| formula | space group | case | functional | remark | result | experimental value |
|---|---|---|---|---|---|---|
| chalcostibite CuSbS2 | Pnma | - | hybrid DFT (HSE06) | - | calculated E_g (direct) 1.710 eV | smallest direct gap = 1.41 eV (orthorhombic chalcostibite, powder, UV-VIS-NIR diffuse reflectance) |
| HfO4W | #65 | (100) face, slab thickness = 10.1 Å | CHGNet 0.3.0 (machine-learned potential) | - | surface energy per unit area 0.70 J/m² | - |
| NbS2Se2W | #156 | - | r²SCAN+D3(BJ) | - | D(E) averaged from about 0.4 eV below to about 0.4 eV above E_F 0.368 states/eV per atom | - |
| Si2CGe | P3m1 | B substituting for C (site 2 of 2), 12.5% B | DFT (PBE) | - | lattice parameter a 3.483 Å; c-axis length 11.89 Å; mean dopant–neighbour distance over the 4 closest atoms 2.063 Å; atomic volume change ΔΩ/Ω_0 0.686 % | - |
| Cd3SeTe2 | #156 | neutral Te monovacancy (site 4 of 4), 36-atom supercell, referenced to the pure elements | DFT (PBEsol) | doubtful | E_form 2.32 eV | - |
| LaNi2SiSn | #107 | (100) face, slab thickness = 6.4 Å | DFT (r2SCAN) | - | D(E) averaged from about 0.2 eV below to about 0.2 eV above E_F 0.737 states/eV per atom | - |
| WMo3Te5Se3 | Pm | - | rev-vdW-DF2 | doubtful | m_e* 0.54 m₀ | - |
| fcc elemental ruthenium | - | (111) face, slab thickness = 8.8 Å | DFT (r2SCAN) | - | workfunction 4.91 eV | Ru (P63/mmc): work function = 4.52 eV (mean of literature values, surface cleanliness less certain) |